r²SCAN+U predicts that IrVO3 (space group P21) has a mean atomic volume of 10.7 Å^3/atom.
r²SCAN+rVV10 gives Au2MoCO6 (space group P-1) a mean atomic volume of 15.2 Å^3/atom.
r²SCAN+rVV10 predicts that HoMnPS (space group Pmn2_1) has a mean atomic volume of 21.6 Å^3/atom.
r²SCAN+rVV10 predicts that Sc2SiSe5 (space group C2/m) has a mean atomic volume of 24.5 Å^3/atom.
r²SCAN+rVV10 predicts that Na4MgWO6 (space group C2) has a mean atomic volume of 11.1 Å^3/atom.
Experimentally, NdFeO3 (Pnma) has a volume of 11.82 Å³/atom (293 K, diffraction). r2SCAN gives orthorhombic neodymium ferrite a mean atomic volume of 11.9 Å^3/atom.
r2SCAN gives HfAg3 (space group Pmmn) a mean atomic volume of 17.9 Å^3/atom.
optB88-vdW predicts that Nb2SeS2 (space group C2221) has a mean atomic volume of 19.4 Å^3/atom.
r²SCAN+rVV10 predicts that Sc7Zr2S11 (space group P-1) has a mean atomic volume of 19.0 Å^3/atom.
r²SCAN+rVV10 predicts that LaW2As5 (space group P2_1/m) has a mean atomic volume of 21.4 Å^3/atom.
r²SCAN+rVV10 gives Cr2InAs3 (space group P3) a mean atomic volume of 21.2 Å^3/atom.
Measurements on AlBO3 (R-3c) find a volume of 7.91 Å³/atom (diffraction). r2SCAN gives aluminium orthoborate (space group C2/c) a mean atomic volume of 7.5 Å^3/atom.
r2SCAN gives Ru6Si (space group Cmcm) a mean atomic volume of 13.2 Å^3/atom.
r2SCAN gives MnAlSi2 (space group Cmcm) a mean atomic volume of 12.8 Å^3/atom.
r²SCAN+U+rVV10 gives BiMnF6 (space group P2_1/m) a mean atomic volume of 13.0 Å^3/atom.
r2SCAN gives Y2IrO5 (space group P-1) a mean atomic volume of 13.4 Å^3/atom.
r2SCAN predicts that Nd2TiVO6 (space group P2_1/c) has a mean atomic volume of 12.0 Å^3/atom.
In experiments on Bi2CuO4 (P4/ncc), the volume is 15.03 Å³/atom (290 K, diffraction). r²SCAN+U gives kusachiite (bismuth cuprate) a mean atomic volume of 15.1 Å^3/atom.
r2SCAN predicts that LiTlGe7 (space group P-43m) has a mean atomic volume of 23.0 Å^3/atom.
r²SCAN+U gives LiCuZnCrO4 (space group P2/m) a mean atomic volume of 9.4 Å^3/atom.
r2SCAN predicts that HfCuSi (space group Pnma) has a mean atomic volume of 15.0 Å^3/atom.
r2SCAN predicts that TiW2Ni (space group P4/nmm) has a mean atomic volume of 14.6 Å^3/atom.
HSE06 predicts that Ba2NbMoO6 (space group R-3m) has a mean atomic volume of 13.7 Å^3/atom.
r2SCAN gives Zr2NbAl (space group P4_2/mmc) a mean atomic volume of 19.9 Å^3/atom.